First-principles data

## BaSrMg4Bi4 [P-3m1], 1 + 1 superlattice
MACE-MPA-0 (machine-learned potential) results
shear modulus (Hill average): 20.33 GPa
Young's modulus (Hill average): 50.90 GPa
elastic constant C11: 63.78 GPa
elastic constant C12: 21.78 GPa
elastic constant C13: 22.23 GPa
elastic constant C33: 49.41 GPa

## BaSrZrSnO6 [P4mm], 1 + 1 superlattice
rigid-ion Morse (force field) results
shear modulus (Hill average): 97.41 GPa
Young's modulus (Hill average): 244.8 GPa
highest zone-centre vibration of the computed cell: 882.1 cm⁻¹
Poisson's ratio (Hill average): 0.256
longitudinal speed of sound in a polycrystal: 6.918 km/s
transverse speed of sound in a polycrystal: 3.960 km/s

## ordered Na0.5Li0.5Ti2O3 [P-3m1, no. 164], 1/1 SL
SevenNet-l3i5 (machine-learned potential) results
shear modulus (Hill average): 42.02 GPa
Young's modulus (Hill average): 113.5 GPa
elastic constant C11: 180.2 GPa
elastic constant C12: 95.72 GPa
elastic constant C13: 104.7 GPa
elastic constant C33: 166.7 GPa

## Co-Ni-Cu compound Co4NiCu3 [P2, no. 3]
MACE-MPA-0 (machine-learned potential) results
shear modulus (Hill average): 82.87 GPa
Young's modulus (Hill average): 215.0 GPa
Poisson's ratio (Hill average): 0.297
longitudinal speed of sound in a polycrystal: 5.682 km/s
transverse speed of sound in a polycrystal: 3.051 km/s
elastic Debye temperature: 451.9 K

## ordered Mo3Si0.5Ge0.5 [F4_132, no. 210], 2/2 SL
PET-OMat-S (machine-learned potential) results
shear modulus (Hill average): 116.9 GPa
Young's modulus (Hill average): 300.7 GPa
Poisson's ratio (Hill average): 0.286
longitudinal speed of sound in a polycrystal: 6.449 km/s
transverse speed of sound in a polycrystal: 3.531 km/s
elastic Debye temperature: 475.6 K

## ordered ScTa0.5Nb0.5RuFe [P4mm, no. 99], 1/1 SL
SevenNet-l3i5 (machine-learned potential) results
shear modulus (Hill average): 41.36 GPa
Young's modulus (Hill average): 113.1 GPa
elastic constant C11: 225.9 GPa
elastic constant C12: 157.6 GPa
elastic constant C13: 111.9 GPa
elastic constant C33: 141.6 GPa

## Cr-Fe compound CrFe [Pm-3m, no. 221], 1/1 SL
MEAM (force field) results
shear modulus (Hill average): 95.06 GPa
Young's modulus (Hill average): 243.0 GPa
Poisson's ratio (Hill average): 0.278

## ordered PbSnTe0.5S0.5Se [P4/mmm, no. 123], 1/1 SL
DFT (PBEsol) results
shear modulus (Hill average): 27.75 GPa
Young's modulus (Hill average): 70.88 GPa
elastic constant C11: 88.48 GPa
elastic constant C12: 61.41 GPa
elastic constant C13: 10.95 GPa
elastic constant C33: 133.3 GPa

## CsCl-type rubidium chloride
PET-OMAD-S (machine-learned potential) results
shear modulus (Hill average): 11.35 GPa
Young's modulus (Hill average): 28.57 GPa
elastic constant C11: 43.28 GPa
elastic constant C12: 7.98 GPa
elastic constant C44: 8.38 GPa
Poisson's ratio (Hill average): 0.259
measured: RbCl (Fm-3m): shear modulus 7.8 GPa, Poisson's ratio 0.297 (isotropic average of measured elastic constants); RbCl (cubic, Fm-3m): Young's modulus 21 GPa (polycrystal, 293 K)

## ordered Si0.5Ge0.5 [I-4m2, no. 119], 3/3 SL
SevenNet-0 (machine-learned potential) results
shear modulus (Hill average): 29.48 GPa
Young's modulus (Hill average): 77.40 GPa

## Mg-Li-Au compound Mg2LiAu [R-3m, no. 166], 2/2 SL
SevenNet-l3i5 (machine-learned potential) results
shear modulus (Hill average): 10.75 GPa
Young's modulus (Hill average): 29.75 GPa
Poisson's ratio (Hill average): 0.384
longitudinal speed of sound in a polycrystal: 3.188 km/s
transverse speed of sound in a polycrystal: 1.384 km/s
elastic Debye temperature: 175.4 K

## Li6O2BrCl [P4/mmm], 1 + 1 superlattice
DFT (PBEsol) results
shear modulus (Hill average): 40.30 GPa
Young's modulus (Hill average): 97.07 GPa
Poisson's ratio (Hill average): 0.204
longitudinal speed of sound in a polycrystal: 6.379 km/s
transverse speed of sound in a polycrystal: 3.889 km/s
elastic Debye temperature: 562.1 K

## ScInB2O6 [R-3, no. 148], 1/1 SL
MACE-MPA-0 (machine-learned potential) results
shear modulus (Hill average): 71.92 GPa
Young's modulus (Hill average): 186.0 GPa
highest zone-centre vibration of the computed cell: 1161 cm⁻¹
Poisson's ratio (Hill average): 0.293
longitudinal speed of sound in a polycrystal: 7.523 km/s
transverse speed of sound in a polycrystal: 4.071 km/s

## Co-Pd-Pt-Ni compound CoPdPtNi2 [Pc, no. 7], 2/2 SL
EAM (force field) results
shear modulus (Hill average): 57.57 GPa
Young's modulus (Hill average): 156.9 GPa
Poisson's ratio (Hill average): 0.363
longitudinal speed of sound in a polycrystal: 4.596 km/s
transverse speed of sound in a polycrystal: 2.134 km/s
elastic Debye temperature: 307.9 K

## EuCd2SbAs [P3m1, no. 156], 1/1 SL
MACE-MPA-0 (machine-learned potential) results
shear modulus (Hill average): 17.88 GPa
Young's modulus (Hill average): 47.40 GPa
highest zone-centre vibration of the computed cell: 139.7 cm⁻¹

## FeSeS [P21212], 2 + 2 superlattice
DFT (PBE) results
shear modulus (Hill average): 102.3 GPa
Young's modulus (Hill average): 241.4 GPa
Poisson's ratio (Hill average): 0.180
longitudinal speed of sound in a polycrystal: 6.608 km/s
transverse speed of sound in a polycrystal: 4.129 km/s
elastic Debye temperature: 544.4 K

## ordered HgSe0.5Te0.25S0.25 [P3m1, no. 156], 1/1 SL
MACE-MPA-0 (machine-learned potential) results
shear modulus (Hill average): 13.26 GPa
Young's modulus (Hill average): 35.77 GPa
elastic constant C11: 58.16 GPa
elastic constant C12: 33.61 GPa
elastic constant C13: 26.36 GPa
elastic constant C33: 65.19 GPa

## Fe-Pt-Pd-Ni compound Fe2Pt3PdNi2 [Pmm2, no. 25]
EAM (force field) results
shear modulus (Hill average): 55.41 GPa
Young's modulus (Hill average): 152.4 GPa

## NiPdGeSi [Pm, no. 6], 1/1 SL
PET-OMat-S (machine-learned potential) results
shear modulus (Hill average): 49.39 GPa
Young's modulus (Hill average): 132.4 GPa
highest zone-centre vibration of the computed cell: 344.8 cm⁻¹

## ordered Al0.25In0.25Ga0.5Sb0.25As0.75 [P3m1, no. 156], 3/3 SL
SevenNet-0+D3(BJ) (machine-learned potential) results
shear modulus (Hill average): 18.38 GPa
Young's modulus (Hill average): 49.55 GPa
Poisson's ratio (Hill average): 0.348
Vickers hardness (empirical estimate): 2.775 GPa
longitudinal speed of sound in a polycrystal: 3.931 km/s
transverse speed of sound in a polycrystal: 1.898 km/s

## ZrSnHf2O8 [Cmmm], 1 + 1 superlattice
SevenNet-l3i5 (machine-learned potential) results
shear modulus (Hill average): 88.78 GPa
Young's modulus (Hill average): 232.1 GPa
Poisson's ratio (Hill average): 0.307
longitudinal speed of sound in a polycrystal: 6.531 km/s
transverse speed of sound in a polycrystal: 3.445 km/s
elastic Debye temperature: 489.5 K

## sodium silver indium selenide (NaAgIn2Se4) [I-4, no. 82], 1/1 SL
PET-OMat-S+D3(BJ) (machine-learned potential) results
shear modulus (Hill average): 8.46 GPa
Young's modulus (Hill average): 23.68 GPa
highest zone-centre vibration of the computed cell: 215.5 cm⁻¹
Poisson's ratio (Hill average): 0.399
longitudinal speed of sound in a polycrystal: 3.217 km/s
transverse speed of sound in a polycrystal: 1.321 km/s

## ordered CoNiSi0.5Ge1.5 [P1, no. 1], 2/2 SL
PET-OMat-S (machine-learned potential) results
shear modulus (Hill average): 63.94 GPa
Young's modulus (Hill average): 168.3 GPa

## ordered CoNiGe0.5Si1.5 [Pm, no. 6]
SevenNet-0 (machine-learned potential) results
shear modulus (Hill average): 44.12 GPa
Young's modulus (Hill average): 121.9 GPa

## GaP (gallium(III) phosphide)
MACE-MPA-0+D3(BJ) (machine-learned potential) results
shear modulus (Hill average): 39.44 GPa
Young's modulus (Hill average): 102.1 GPa
elastic constant C11: 119.4 GPa
elastic constant C12: 64.64 GPa
elastic constant C44: 50.34 GPa
Poisson's ratio (Hill average): 0.295
measured: shear modulus 55.3 GPa (isotropic average of measured elastic constants), Young's modulus 140 GPa, C11 140.5 GPa (quoted from Yogurtcu et al. 1981), C12 62 GPa (cubic), C44 70.3 GPa (zincblende, 300 K), Poisson's ratio 0.31 (single crystal)

## ordered HgSi0.5Ge0.5N2 [P3m1, no. 156], 1/1 SL
MACE-MPA-0 (machine-learned potential) results
shear modulus (Hill average): 50.40 GPa
Young's modulus (Hill average): 134.6 GPa
elastic constant C11: 179.0 GPa
elastic constant C12: 73.55 GPa
elastic constant C13: 106.3 GPa
elastic constant C33: 389.6 GPa

## ordered Ta0.5Nb0.5As0.5P0.5 [Pmn2_1, no. 31], 2/2 SL
MACE-MPA-0 (machine-learned potential) results
shear modulus (Hill average): 113.1 GPa
Young's modulus (Hill average): 286.4 GPa

## La2Pt4AlGeSi2 [P2_1/m, no. 11], 2/2 SL
MACE-MPA-0 (machine-learned potential) results
shear modulus (Hill average): 32.77 GPa
Young's modulus (Hill average): 89.65 GPa

## titanium molybdenum silicide (TiMoSi2) [P-6m2, no. 187]
PET-OMAD-S (machine-learned potential) results
shear modulus (Hill average): 66.37 GPa
Young's modulus (Hill average): 174.7 GPa
elastic constant C11: 180.7 GPa
elastic constant C12: 115.9 GPa
elastic constant C13: 159.3 GPa
elastic constant C33: 288.2 GPa

## CdHg2Zn3Se3S3 [Cm, no. 8], 1/1 SL
Stillinger-Weber (force field) results
shear modulus (Hill average): 28.39 GPa
Young's modulus (Hill average): 74.85 GPa
highest zone-centre vibration of the computed cell: 425.3 cm⁻¹
Poisson's ratio (Hill average): 0.318
longitudinal speed of sound in a polycrystal: 4.184 km/s
transverse speed of sound in a polycrystal: 2.160 km/s

## Sc-Ag-Mg-Al compound Sc2Ag4MgAl [P4/nmm, no. 129], 2/2 SL
PET-OMAD-S (machine-learned potential) results
shear modulus (Hill average): 29.93 GPa
Young's modulus (Hill average): 80.45 GPa
Poisson's ratio (Hill average): 0.344
longitudinal speed of sound in a polycrystal: 4.340 km/s
transverse speed of sound in a polycrystal: 2.117 km/s
elastic Debye temperature: 271.2 K

## Be2YNbSiGe [P-3m1, no. 164], 2/2 SL
PET-OMAD-S (machine-learned potential) results
shear modulus (Hill average): 110.4 GPa
Young's modulus (Hill average): 257.6 GPa
elastic constant C11: 291.0 GPa
elastic constant C12: 73.22 GPa
elastic constant C13: 53.61 GPa
elastic constant C33: 227.6 GPa